Calculated properties

monoclinic Ba1 Br2 O2 Sr1 Zn1 in Cm / DFT (PBEsol) / static dielectric constant: 11.8
orthorhombic O (oxygen) in Cmcm / vdW-DF3-opt1 (remark: without LO-TO splitting) / highest phonon wavenumber at q = 0 (without LO–TO splitting): 1534 1/cm
trigonal Al8 Ba1 Y3 in P3m1 / OFR2 / atomic volume: 21.0 Å³ per atom
triclinic Cu1 Gd3 O6 in P-1 / r2SCAN meta-GGA / atomic volume: 13.4 Å³ per atom
hexagonal MoN<sub>2</sub> (molybdenum dinitride) in P-6m2 / rVV10 / calculated energy band gap: 0.98 eV
monoclinic P4 Sr1 in P2<sub>1</sub>/c / GLLB-SC / calculated energy band gap: 1.08 eV
hexagonal Co5 Mg1 in P-62m, at the lattice parameters of MgRh<sub>5</sub> / r2SCAN meta-GGA / density of electronic states g(E) within roughly 0.2 eV on either side of the Fermi level: 0.889 states/eV per atom / spin polarization ratio near the Fermi energy: -68.32 %
tetragonal ordered CdS<sub>0.25</sub>Se<sub>0.25</sub>Te<sub>0.5</sub> in I-42m / PET-MAD-S 1.6 (machine-learned potential) / ΔE<sub>f</sub>: -0.66 eV/atom
monoclinic F2 Pd1 S6 in C2/m / HSE06 hybrid DFT / calculated energy band gap: 2.29 eV
cubic Cu1 Ge1 Zn1 in F-43m / DFT (PBEsol) / atomic volume: 15.4 Å³ per atom
trigonal O5 Te1 Ti3 in P31m / GFN1-xTB (tight binding) (remark: doubtful: it relaxed to a cell whose proportions differ from the given one's by over 8%) / atomic volume: 13.0 Å³ per atom
orthorhombic ordered In<sub>0.25</sub>Ga<sub>0.75</sub>N in Amm2, under biaxial strain of -2% in the (001) plane / HSE06 hybrid DFT / calculated energy band gap: 1.99 eV [experiment: In0.25Ga0.75N (alloy, wurtzite, P63mc): band gap 2.71 eV (film, spectroscopic ellipsometry)]
cubic P1 Ru1 Ta1 in F-43m / DFT-LDA / atomic volume: 15.9 Å³ per atom
kesterite-type MgCu<sub>2</sub>SnSe<sub>4</sub> / HSE06 hybrid DFT / calculated energy band gap: 0.98 eV
triclinic C4 F12 P2 in P-1, at 1.5 gigapascals / rVV10 / minimum optical phonon frequency ω<sub>min</sub> at the Γ point (imaginary modes negative): 36.54 1/cm
inverse Heusler Mn<sub>2</sub>CoSi / DFT (PBEsol) / minimum optical phonon frequency ω<sub>min</sub> at the Γ point (imaginary modes negative): 249.8 1/cm
tetragonal As1 Cu1 Pd1 in P4/nmm / SOGGA11 / minimum optical phonon frequency ω<sub>min</sub> at the Γ point (imaginary modes negative): 46.88 1/cm
tetragonal ordered Sr<sub>2.5</sub>Ca<sub>0.5</sub>SnO in I4/mmm / vdW-DF2 / atomic volume: 28.1 Å³ per atom
orthorhombic Ba1 Ca1 Cd1 O3 in Cmcm / DFT-LDA / electron effective mass: 0.40 m0
cubic MnTiF<sub>6</sub> (manganese(II) hexafluorotitanate) in Fm-3m, -1% axial strain in the [111] direction / DD-RSH-CAM / largest local spin magnetic moment μ<sub>spin</sub>: 4.567 Bohr magnetons
hexagonal H1 S1 Y1 in P-6m2, under biaxial strain of -1.6% in the (11-20) plane / DFT (PBEsol) / energy relative to the unstrained structure: 5.676 meV per atom / average in-plane stress (tensile positive): -3.886 GPa
orthorhombic K2 Mg1 Te2 in Ibam / MGGAC / electron effective mass: 0.29 m0
cubic In8 Ni3 Pd1 in Pm-3m / DFT (PBEsol) (remark: without LO-TO splitting) / highest phonon wavenumber at q = 0 (without LO–TO splitting): 194 1/cm
rhombohedral Bi2 Se4 Sr3 Te2 in R-3m / HISS / calculated smallest direct gap: 1.421 eV